First-principles data

formula; space group; system; measured; theory; remark; result
triclinic Ge2 Pb1 Si8 Sn1; P1, no. 1; -; -; r²SCAN; -; cell volume per atom 22.9 Å³/atom
hexagonal Al1 B4 Mg1; P6/mmm, no. 191; (1,1) superlattice; -; GGA-PBEsol; -; electronic MFP λ_e (T = 300 K) 43.76 nm
orthorhombic Ge3 S2 Se1; Immm, no. 71; -; -; optB88-vdW; -; formation energy -0.37 eV/atom
orthorhombic Ag1 Y1; Cmcm, no. 63; -; -; PET-OMAD-S (machine-learned potential); -; "Voigt–Reuss–Hill shear modulus 17.69 GPa; polycrystalline Young's modulus (Hill) 48.89 GPa; Poisson's ratio (Voigt–Reuss–Hill average) 0.382; longitudinal sound velocity v_l (polycrystalline) 3.663 km/s; S-wave velocity of the polycrystalline material 1.601 km/s; Debye temperature Θ_D from the average sound velocity 187.5 K"
monoclinic Cd2 Hg2 S1 Se2 Te1; C2, no. 5; -; -; r²SCAN; -; cell volume per atom 29.7 Å³/atom
GeHgS2; P-3m1; -; -; GGA-PBEsol; -; cell volume per atom 21.7 Å³/atom
orthorhombic Cs1 Fr1 H2 Pt1; Cmcm, no. 63; -; -; PET-MAD-S 1.6 (machine-learned potential); doubtful: it relaxed to a cell whose proportions differ from the given one's by over 8%; compression modulus 8 GPa
tetragonal Al1 Nb1 O4; I4̄m2, no. 119; -; -; MACE-MPA-0+D3(BJ) (machine-learned potential); -; "C44 54.30 GPa; Poisson's ratio (Voigt–Reuss–Hill average) 0.344; longitudinal sound velocity v_l (polycrystalline) 7.575 km/s; S-wave velocity of the polycrystalline material 3.697 km/s; Debye temperature Θ_D from the average sound velocity 543.8 K"
orthorhombic In5 Sb3 Se3; Pmm2, no. 25; -; -; r²SCAN; without LO-TO splitting; highest phonon wavenumber at q = 0 (without LO–TO splitting) 236 cm^-1
rhombohedral Ba1 Ga1 Pd1 Sr1; R3m, no. 160; at 4 gigapascals; -; HSE; without LO-TO splitting; highest phonon wavenumber at q = 0 (without LO–TO splitting) 192 cm^-1
tetragonal Ag1 Cu1 V2; P4mm, no. 99; -; -; PET-MAD-S 1.6 (machine-learned potential); -; "C44 77.50 GPa; Poisson's ratio (Voigt–Reuss–Hill average) 0.346; longitudinal sound velocity v_l (polycrystalline) 5.138 km/s; S-wave velocity of the polycrystalline material 2.492 km/s; Debye temperature Θ_D from the average sound velocity 346.8 K"
TaZnAl2; P4/mmm; -; -; PET-OMAD-S (machine-learned potential); -; compression modulus 121 GPa
rhombohedral BiAlO₃; R3c, no. 161; +2.4% (112̄0) biaxial strain, out-of-plane dimension fixed; -; MACE-MPA-0+D3(BJ) (machine-learned potential); -; "E_strained − E_unstrained 11.18 meV atom⁻¹; average of the two in-plane principal stresses (tension taken as positive) 6.215 GPa"
tetragonal Ge4 Ir1 Ni1; P4/mmm, no. 123; -; -; MS0; -; density of electronic states g(E) within roughly 0.2 eV on either side of the Fermi level 0.276 states/eV per atom
orthorhombic La1 Si1; Pnma, no. 62; cell parameters taken from ZrSi; -; OFR2; -; calculated E_g 0.00 eV
NaRa2O6Br; Fm-3m; -; -; optB88-vdW; -; calculated E_g 0.43 eV
trigonal S1 Se3 Sn1 Zr1; P3m1, no. 156; -; -; rVV10; -; formation energy -0.85 eV/atom
trigonal Pt1 S6 V1 Zr1; P3m1, no. 156; -; -; r2SCAN+D3(BJ); doubtful: the result may have an error that comes from the set-up or the analysis; min. optical phonon freq. at Γ (imag. as negative) -174.9 cm^-1
trigonal Al2 Ga1 N4 Sc1; P3m1, no. 156; -1.5% strain applied along the [0001] axis; -; PBEsol on HSE06 bands with spin–orbit coupling; -; "spherically averaged electron mobility μ_n (300 K) 45.22 cm² V⁻¹ s⁻¹; electron mobility μ_e in the loading direction at T = 300 K 0.167 cm² V⁻¹ s⁻¹; mean transverse electron mobility (⊥ to the loading axis, 300 K) 67.75 cm² V⁻¹ s⁻¹; orientation-averaged mobility of holes at 300 K 18.57 cm² V⁻¹ s⁻¹; μ_h along the stress axis at 300 K 0.088 cm² V⁻¹ s⁻¹; average μ_h normal to the stress axis at 300 K 27.81 cm² V⁻¹ s⁻¹"
cubic Mn3 Si1; Fm3̄m, no. 225; -; volume = 11.71 Å³/atom (diffraction); MACE-MPA-0 (machine-learned potential); -; cell volume per atom 10.9 Å³/atom
SrPtSb; P63/mmc; -; -; r²SCAN; doubtful; "phonon-limited in-plane resistivity ρ_ab at 300 K 33.90 μΩ cm; phonon-limited resistivity along the c axis at 300 K 307.8 μΩ cm; λ 0.767"
tetragonal Au1 In3 P2 Se2; P4̄m2, no. 115; cell parameters taken from AgIn₃P₂Se₂; -; HSE; -; calculated direct band gap 0.235 eV
I8Br3Cl; P1; -; -; PET-OMat-S+D3(BJ) (machine-learned potential); -; formation energy -0.50 eV/atom
orthorhombic Ge3 Hf1 O8; Cmmm, no. 65; -; -; PET-OMAD-S (machine-learned potential); without LO-TO splitting; highest phonon wavenumber at q = 0 (without LO–TO splitting) 819 cm^-1
trigonal As2 In3 N1; P3m1, no. 156; under biaxial strain of -2% in the (101̄0) plane; -; DFT-LDA; -; cell volume per atom 22.7 Å³/atom
orthorhombic Nb1 Si2 Ta1 W2; Fmm2, no. 42; -; -; AM05; -; calculated E_g 0.00 eV
LiNbSe3; R3c; -; -; MACE-MPA-0 (machine-learned potential); -; cell volume per atom 22.9 Å³/atom
tetragonal Al5 Ni4 Ti1; P4/mmm, no. 123; -; -; GGA-PBEsol; -; "min. optical phonon freq. at Γ (imag. as negative) 94.80 cm^-1; phonon-limited in-plane resistivity ρ_ab at 300 K 11.56 μΩ cm; phonon-limited resistivity along the c axis at 300 K 17.37 μΩ cm; λ 0.267; electronic MFP λ_e (T = 300 K) 10.04 nm"
MgZrNi2; Fm-3m; -; -; SCAN; -; cell volume per atom 14.7 Å³/atom
monoclinic I4 K2 Pb1; C2/m, no. 12; -; -; r²SCAN; without LO-TO splitting; highest phonon wavenumber at q = 0 (without LO–TO splitting) 116 cm^-1
hexagonal Cu1 In1 N2 Ti4; P6̄m2, no. 187; -; -; GGA-PBEsol; -; "C33 270.5 GPa; C44 38.06 GPa; Poisson's ratio (Voigt–Reuss–Hill average) 0.318; longitudinal sound velocity v_l (polycrystalline) 6.258 km/s; S-wave velocity of the polycrystalline material 3.233 km/s; Debye temperature Θ_D from the average sound velocity 457.4 K"
CsInO2; R3m; -; -; HSE; -; calculated E_g 3.61 eV